Calculations on CsCoS2 (space group Immm, no. 71) with HSE06 hybrid DFT (remark: doubtful) yield a calculated Eg of 1.0 eV.

With r2SCAN+rVV10, we obtain for post-perovskite MgGeO3 a calculated Eg of 3.6 eV. In the lab, MgGeO3 (Pbca) shows an optical gap of 5.68 eV (polycrystal, 295 K, diffuse reflectance).

Calculations on KBeSb (space group P-6m2, no. 187) with DFT (PBEsol) yield a calculated Eg of 0.6 eV.

With MS-PBEl, we obtain for TiW2RuN2 (space group Imm2, no. 44) a calculated Eg of 0.0 eV.

Calculations on RuIn3 (space group P42/mnm, no. 136) (+2% isotropic strain within the (110) plane) with HSE06 hybrid DFT yield a calculated Eg of 0.5 eV.

Calculations on Au2InPd2Sb (space group P-4m2, no. 115) with HSE06 hybrid DFT yield a calculated Eg of 0.0 eV.

With B3PW91, we obtain for stannite Cu2ZnSnSe4 a calculated Eg of 0.9 eV. Experiment gives Cu2ZnSnSe4 (tetragonal (kesterite or stannite), I-4) a band gap of 0.95 eV (300 K, spectroscopic ellipsometry).

Calculations on Pb3HgTe4 (space group C2/m) with M06 yield a calculated Eg of 0.7 eV.

With TASK, we obtain for HfSiC2 (space group Pmc21, no. 26) (-3.6% isotropic strain within the (001) plane) a calculated Eg of 0.9 eV.

Calculations on Lu3BiO4Br4 (space group I4mm, no. 107) with HSE06+D3(BJ) yield a calculated Eg of 4.2 eV.

Calculations on PtCu6Zn (space group P4/mmm, no. 123) with DFT (PBEsol) yield a calculated Eg of 0.0 eV.

Calculations on FeRh2In (space group P4/mmm, no. 123) (uniaxial strain ε = -3% along [100]) with HSE06 hybrid DFT yield a calculated Eg of 0.0 eV.

With HSE12s, we obtain for ZrIrCoAl (space group F-43m) a calculated Eg of 0.0 eV.

Calculations on Ag2GeS3 (space group Cc, no. 9) with r2SCAN+SOC yield a calculated Eg of 0.9 eV. In experiments on Ag2GeS3 (Cmc21), the band gap is 2.04 eV (powder, UV-vis diffuse reflectance).

Calculations on Al2CO (space group I-42d, no. 122) with HSE06 hybrid DFT yield a calculated Eg of 2.8 eV.

Calculations on macedonite (PbTiO3) (+3% equibiaxial strain in (100), other strain components zero) with HSE06 hybrid DFT yield a calculated Eg of 3.2 eV.